Calculated properties

We ran PBEsol+D3 on CaCdBr$_{4}$ (C2/m, no. 12) and found that its formation energy from the elements is -1.91 eV/atom.
When VW$_{3}$ (Cmmm, no. 65) is calculated with PET-OMAD-S (machine-learned potential), the formation energy from the elements is -0.04 eV/atom.
When Pt$_{2}$Re$_{2}$Se$_{7}$Te (Pm, no. 6) is calculated with SevenNet-0 (machine-learned potential) (remark: doubtful: it includes the strain energy of another functional's geometry), the formation energy from the elements is -0.22 eV/atom.
When V$_{2}$ZrTi$_{2}$N$_{5}$ (Cm, no. 8) is calculated with PBE, the formation energy from the elements is -1.39 eV/atom.
When ordered Hf$_{0.25}$Zr$_{0.75}$S$_{2}$ (Pm, no. 6) is calculated with MACE-MPA-0 (machine-learned potential), the formation energy from the elements is -1.49 eV/atom.
We ran PBE on AuAsO$_{2}$ (P4mm, no. 99) and found that its formation energy from the elements is -0.09 eV/atom.
When NbCo$_{2}$ (P6$_{3}$/mmc, no. 194) is calculated with PBEsol, the formation energy from the elements is -0.20 eV/atom. Measurements on NbCo2 (Fd-3m) find a formation enthalpy of -13.7 kcal/mol (298 K).
We ran PBE on Y2ScInN4 (C2/m) and found that its formation energy from the elements is -1.23 eV/atom.
We ran PBE on CdZnNb2Se7 (C2) and found that its formation energy from the elements is -0.48 eV/atom.
When zinc-blende BN is calculated with PBEsol, the formation energy from the elements is -1.36 eV/atom. As measured, it has a formation enthalpy of -266.8 kJ/mol (cubic (c-BN), 298 K, fluorine combustion calorimetry).
When Ti$_{2}$Ag (I4/mmm, no. 139) is calculated with r2SCAN, the formation energy from the elements is -0.06 eV/atom. Experimentally, it has a formation enthalpy of -6.901 kJ/mol (powder, direct synthesis calorimetry).
We ran MACE-MPA-0 (machine-learned potential) on A-type Gd$_{2}$O$_{3}$ and found that its formation energy from the elements is -3.59 eV/atom. When Gd2O3 (cubic, Ia-3) is measured, the formation enthalpy is -1826.9 kJ/mol, or -3.7869 eV/atom (298 K).